Computed values

r2SCAN+D4 run on InPS4 (space group I-4) finished: volume = 24.2 Å³ per atom [measured: volume 23.87 Å³/atom (diffraction)]
r2SCANh run on cobalt gallium oxide (CoGa2O4) (space group Imma) finished: volume = 10.1 Å³ per atom
vdW-DF2 run on cubic perovskite KZnF3 finished: volume = 14.4 Å³ per atom [measured: volume 13.29 Å³/atom (diffraction)]
DFT-PBEsol run on kotoite (Mg3(BO3)2) finished: volume = 9.3 Å³ per atom [measured: volume 9.29 Å³/atom (diffraction)]
hybrid DFT (HSE06) run on sodium lutetium sulfide (NaLuS2) (space group R-3m) finished: volume = 22.1 Å³ per atom [measured: volume 21.69 Å³/atom (300 K, diffraction)]
DFT (r2SCAN) run on 1T-FeI2 finished: volume = 33.7 Å³ per atom
r2SCANh run on inverse spinel CuFe2O4 (space group Imma) finished: volume = 10.4 Å³ per atom
OFR2 run on α-BeH2 (space group Ibam) finished: volume = 7.7 Å³ per atom [measured: volume 8.09 Å³/atom (diffraction)]
BEEF-vdW run on YRh2 (space group Fd-3m) finished: volume = 18.2 Å³ per atom [measured: volume 17.29 Å³/atom (diffraction)]
r2SCAN0 run on rock-salt VO (space group Fm-3m) finished: volume = 9.9 Å³ per atom [measured: volume 8.74 Å³/atom (diffraction)]
PBE+U run on Sm2Mn3Sb4S12 (space group C2/m) finished: volume = 22.8 Å³ per atom [measured: volume 22.05 Å³/atom (293 K, diffraction)]
SCAN run on chalcopyrite LiInTe2 finished: volume = 33.2 Å³ per atom
DFT (LDA) run on rubidium calcium fluoride (RbCaF3) (space group Pm-3m) finished: volume = 16.4 Å³ per atom [measured: volume 17.56 Å³/atom (diffraction)]
RPBE run on elpasolite Cs2NaFeCl6 finished: volume = 32.0 Å³ per atom [measured: volume 27.64 Å³/atom (300 K, diffraction)]
RPBE run on intermetallic Nb5Ga3 (space group I4/mcm) finished: volume = 17.3 Å³ per atom [measured: volume 16.78 Å³/atom (diffraction)]
rev-vdW-DF2 run on Mn7SiO12 (space group I41/acd) finished: volume = 10.4 Å³ per atom [measured: volume 10.19 Å³/atom (diffraction)]
AM05 run on LiOH (space group P4/nmm) finished: volume = 9.7 Å³ per atom [measured: volume 9.08 Å³/atom (diffraction)]
rVV10 run on intermetallic Th7Rh3 (space group P63mc) finished: volume = 28.6 Å³ per atom [measured: volume 27.40 Å³/atom (diffraction)]
AM05 run on chalcopyrite AgGaSe2 (space group I-42d) finished: volume = 24.6 Å³ per atom [measured: volume 24.42 Å³/atom (diffraction)]
r2SCAN+D4 run on Pb4Ga4GeS12 (space group P-421c) finished: volume = 23.9 Å³ per atom [measured: volume 23.43 Å³/atom (293 K, diffraction)]
r2SCAN-L run on elpasolite Cs2NaBiCl6 finished: volume = 31.7 Å³ per atom [measured: volume 31.87 Å³/atom (298 K, diffraction)]
DFT-PBE run on Sr2ZnSn2OS6 (space group P-421m) finished: volume = 25.6 Å³ per atom
r2SCANh run on delafossite AgInO2 (space group R-3m) finished: volume = 14.6 Å³ per atom [measured: volume 14.63 Å³/atom (diffraction)]
rVV10 run on half-Heusler YPtSb finished: volume = 24.9 Å³ per atom [measured: volume 23.05 Å³/atom (diffraction)]
BLYP run on Na2CdGe2Se6 (space group Cc) (remark: it relaxed far from the starting structure) finished: volume = 32.5 Å³ per atom [measured: volume 27.11 Å³/atom (296 K, diffraction)]
r2SCAN0 run on orthorhombic PtGe finished: volume = 16.0 Å³ per atom [measured: volume 16.08 Å³/atom (diffraction)]
r2SCANh run on orthorhombic Ru2Si3 finished: volume = 13.6 Å³ per atom [measured: volume 13.45 Å³/atom (diffraction)]
vdW-DF-cx run on MgAl2O4 spinel (space group Fd-3m) finished: volume = 9.6 Å³ per atom [measured: volume 9.42 Å³/atom (diffraction)]
revPBE run on rubidium copper zirconium sulfide (RbCuZrS3) (space group Cmcm) finished: volume = 24.1 Å³ per atom
r2SCANh run on Gd(NO3)(OH)2 (space group P21) finished: volume = 10.0 Å³ per atom [measured: volume 10.11 Å³/atom (296 K, diffraction)]
HSEsol run on monoclinic TlGaSe2 finished: volume = 27.7 Å³ per atom [measured: volume 28.00 Å³/atom (diffraction)]
DFT-PBEsol run on MnGeP2 chalcopyrite finished: volume = 19.3 Å³ per atom